Simulation summary

formula & space group & system & experiment & functional & remark & result \\
\hline
ordered In$_{0.5}$Ga$_{0.5}$N & P3m1, no. 156 & neutral N vacancy ($\mathrm{V_{N}}$) (next to 1 Ga and 3 In), 36-atom supercell & In0.5Ga0.5N (alloy, wurtzite, P63mc): band gap 1.75 eV (film, 295 K, optical absorption) & GGA-PBE & - & calculated widest gap in the density of states around E$_F$ 1.281 eV; calculated HOMO-LUMO gap 0.000 eV \\
InGaSSe & R3m & Cl substituting for S (next to 3 In), 1 in 8 & - & r²SCAN+D3(BJ) & doubtful: the moment doesn't fit the electron count, so bands are partly filled on this k-mesh & calculated widest gap in the density of states around E$_F$ 0.777 eV; calculated HOMO-LUMO gap 0.000 eV \\
gamma-HMnO$_2$ & P2$_1$/c, no. 14 & - & - & HSEsol & - & calculated widest gap in the density of states around E$_F$ 3.124 eV; calculated HOMO-LUMO gap 3.124 eV; maximum atom-resolved spin moment 3.275 μB \\
Pb$_2$Sn$_4$S$_3$Se$_3$ & Pm, no. 6 & Sb-on-Sn substitution ($\mathrm{Sb_{Sn}}$) (site 2 of 4), Sb doping level: 12.5% & - & LDA & - & calculated widest gap in the density of states around E$_F$ 0.305 eV; calculated HOMO-LUMO gap 0.000 eV \\
moissanite-6H (silicon carbide) & - & N-on-C substitution ($\mathrm{N_{C}}$) (site 2 of 3), N doping level: 16.7% & undoped SiC (6H, P63mc): band gap 3.0 eV (300 K) & AM05 & - & calculated widest gap in the density of states around E$_F$ 0.775 eV; calculated HOMO-LUMO gap 0.000 eV \\
boron nitride & P$\bar{6}$m2, no. 187 & - & optical gap 6.04 eV (deep-UV cryogenic micro-photoluminescence of the exciton) & PBE+D2 & - & calculated widest gap in the density of states around E$_F$ 4.338 eV; calculated HOMO-LUMO gap 4.338 eV \\
baddeleyite (zirconium dioxide) & - & neutral interstitial Li ($\mathrm{Li_{i}}$), 24-atom supercell & undoped ZrO2 (P21/c): band gap 5.5 eV & mBJ & - & calculated widest gap in the density of states around E$_F$ 4.413 eV; calculated HOMO-LUMO gap 0.000 eV \\
WMoS4 & - & neutral Mo vacancy in a sheet, 36-atom cell & - & HSE & doubtful & calculated widest gap in the density of states around E$_F$ 0.759 eV \\
K$_3$ClI$_2$ & P$\bar{3}$m1, no. 164 & - & - & r²SCAN & - & calculated widest gap in the density of states around E$_F$ 4.457 eV; calculated HOMO-LUMO gap 4.457 eV \\
indium(I) bromide & Cmcm, no. 63 & - & band gap 2.13 eV (an indirect exciton gap, at 2 K, by wavelength-modulated absorption, on a single crystal) & HSE06@PBE & - & calculated widest gap in the density of states around E$_F$ 1.479 eV; calculated HOMO-LUMO gap 1.479 eV \\
SnGe$_2$SeTe$_2$ & P3m1, no. 156 & S-on-Te substitution ($\mathrm{S_{Te}}$) (3-fold site), 1 out of 8 & - & HSE06@PBE & - & calculated widest gap in the density of states around E$_F$ 0.578 eV; calculated HOMO-LUMO gap 0.578 eV \\
β-quartz-type beryllium fluoride & - & - & - & HSE06@PBE & - & calculated widest gap in the density of states around E$_F$ 10.34 eV; calculated HOMO-LUMO gap 10.34 eV \\
coesite (silicon dioxide) & - & - & SiO2 (phase not stated): band gap 9.0 eV (indirect) & PBE0@PBE & - & calculated widest gap in the density of states around E$_F$ 8.483 eV; calculated HOMO-LUMO gap 8.483 eV \\
Li4SrSe2I2 & P4/mmm & neutral I vacancy (4-fold site), 36-atom cell & - & GGA-PBE & - & calculated widest gap in the density of states around E$_F$ 1.705 eV; calculated HOMO-LUMO gap 0.000 eV \\
ordered Ga$_{0.5}$Al$_{0.5}$N & P3m1, no. 156 & - & - & HSE & - & calculated widest gap in the density of states around E$_F$ 3.774 eV; calculated HOMO-LUMO gap 3.774 eV \\
gallium aluminum nitride GaAl$_5$N$_6$ & P31m, no. 157 & - & - & LDA & - & calculated widest gap in the density of states around E$_F$ 3.672 eV; calculated HOMO-LUMO gap 3.672 eV \\
erniggliite (Tl$_2$As$_2$SnS$_6$) & - & Pb-on-As substitution ($\mathrm{Pb_{As}}$), 1 out of 6 & undoped Tl2As2SnS6 (P-3): optical gap 1.68 eV (at an unstated temperature, by diffuse reflectance) & GGA-PBE & - & calculated widest gap in the density of states around E$_F$ 0.953 eV; calculated HOMO-LUMO gap 0.000 eV \\
magnesium zirconium oxide Mg$_2$Zr$_3$O$_8$ & P6$_3$mc, no. 186 & - & - & HSE06@PBE & - & calculated widest gap in the density of states around E$_F$ 6.008 eV; calculated HOMO-LUMO gap 6.008 eV \\
indium gallium aluminum nitride InGa$_3$Al$_2$N$_6$ & Pm, no. 6 & neutral Ga vacancy ($\mathrm{V_{Ga}}$) (site 1 of 3), 24-atom supercell & - & GGA-PBEsol & doubtful: two programs disagree under PBEsol & calculated widest gap in the density of states around E$_F$ 0.479 eV \\
hafnium tin sulfide Hf$_2$SnS$_6$ & - & neutral Hf vacancy ($\mathrm{V_{Hf}}$) in a sheet, 27-atom supercell & - & GGA-PBEsol & - & calculated widest gap in the density of states around E$_F$ 1.170 eV; calculated HOMO-LUMO gap 1.170 eV \\
ordered Mg$_{0.8}$Zn$_{0.2}$S & C2/m, no. 12 & neutral S vacancy ($\mathrm{V_{S}}$) (next to 6 Mg), 30-atom supercell & - & PBE+D3(BJ) & - & calculated widest gap in the density of states around E$_F$ 1.016 eV; calculated HOMO-LUMO gap 0.689 eV \\
cadmium zinc sulfide CdZn$_2$S$_3$ & P3m1, no. 156 & - & - & HSE06@PBE & - & calculated widest gap in the density of states around E$_F$ 2.365 eV; calculated HOMO-LUMO gap 2.365 eV \\
GeSi$_2$N$_4$ & Pm, no. 6 & neutral N vacancy ($\mathrm{V_{N}}$) (site 2 of 8), 28-atom supercell & - & LDA & - & calculated widest gap in the density of states around E$_F$ 1.481 eV; calculated HOMO-LUMO gap 0.000 eV \\
silver thioarsenite & R3c, no. 161 & - & optical gap 2.01 eV (with the transitions taken as indirect, at an unstated temperature, from a Tauc plot) & GGA-PBE & - & calculated widest gap in the density of states around E$_F$ 1.166 eV; calculated HOMO-LUMO gap 1.166 eV \\
ordered Sn$_{1.5}$Si$_{1.5}$N$_4$ & P$\bar{6}$, no. 174 & neutral N vacancy ($\mathrm{V_{N}}$) (next to 1 Si), 28-atom supercell & - & HSE & doubtful: the cell's symmetry or starting geometry may have kept it from a lower structure & calculated widest gap in the density of states around E$_F$ 1.948 eV \\
yttrium orthoaluminate & R32, no. 155 & - & - & r²SCAN+D3(BJ) & - & calculated widest gap in the density of states around E$_F$ 4.864 eV; calculated HOMO-LUMO gap 4.864 eV \\
indium gallium aluminum nitride In$_2$GaAlN$_4$ & Pm, no. 6 & neutral N vacancy ($\mathrm{V_{N}}$) (site 3 of 4), 32-atom supercell & - & r²SCAN & - & calculated widest gap in the density of states around E$_F$ 2.158 eV; calculated HOMO-LUMO gap 0.000 eV \\
Y2ScInN4 & Pmmm & neutral Sc-on-Y antisite, 32-atom cell & - & GLLB-SC & - & calculated widest gap in the density of states around E$_F$ 1.940 eV; calculated HOMO-LUMO gap 1.940 eV \\
LaCuOSe & P4/nmm & Ti substituting for La, 1 in 8 & undoped LaCuOSe (P4/nmm): band gap 2.82 eV & GGA-PBEsol & - & calculated widest gap in the density of states around E$_F$ 0.463 eV; calculated HOMO-LUMO gap 0.463 eV \\
magnesium iodide & - & ultrathin sheet & - & HSE & - & calculated widest gap in the density of states around E$_F$ 4.621 eV; calculated HOMO-LUMO gap 4.621 eV \\
InVC2 & R3m & P substituting for C (next to 1 In and 3 V), 7.14% P & - & BLYP & doubtful: the moment doesn't fit the electron count, so bands are partly filled on this k-mesh & calculated widest gap in the density of states around E$_F$ 0.605 eV; calculated HOMO-LUMO gap 0.000 eV \\
ordered Mg$_{0.4}$Zn$_{0.6}$O & R3m, no. 160 & neutral Zn-on-Mg antisite ($\mathrm{Zn_{Mg}}$) (site 2 of 2), 30-atom supercell & Mg0.4Zn0.6O (alloy, wurtzite, P63mc): optical gap 4.35 eV (film, 298 K, approximate, excitonic absorption edge, barrier layers, optical transmittance) & HSE06@PBE & - & calculated widest gap in the density of states around E$_F$ 2.869 eV; calculated HOMO-LUMO gap 2.869 eV \\